Computed values

ordered W0.5Mo0.5S2 (P-6m2, #187) by GFN1-xTB (tight binding) (remark: doubtful: it relaxed to a cell whose proportions differ from the given one's by over 8%) -> calculated direct band gap 1.124 eV; vs experimental value: W0.5Mo0.5S2 (alloy, P63/mmc): smallest direct gap 1.85 eV (photoluminescence)
RhSr2BaO5 (Immm, #71) by r²SCAN -> a 3.819 Å, length of lattice vector b 6.004 Å, lattice parameter c 11.87 Å, ρ_calc 6.049 g/cc, avg. NN distance rNN 2.215 Å
GaAlPd5Ag (I4mm, #107), on the lattice of MgPd5AlGa by MS0 -> D(E) averaged from about 0.2 eV below to about 0.2 eV above EF 0.368 states/eV per atom
TiCuInCl6 (P312, #149), -0.75% biaxial strain in the (0001) plane by HSE -> atomic volume 27.5 A^3/atom
NiPd2Sn4 (Cm) by GGA-PBEsol -> atomic volume 19.3 A^3/atom
Nb2CoLaO7Br (P4/mmm, #123), +0.75% biaxial strain in the (001) plane by HSE -> net magnetic moment μ 0.25 μB per atom
MgSrS2 (Pmmn, #59) by r²SCAN -> atomic volume 23.3 A^3/atom
AlW4Ta5 (P4/mmm, #123) by HSE -> atomic volume 16.7 A^3/atom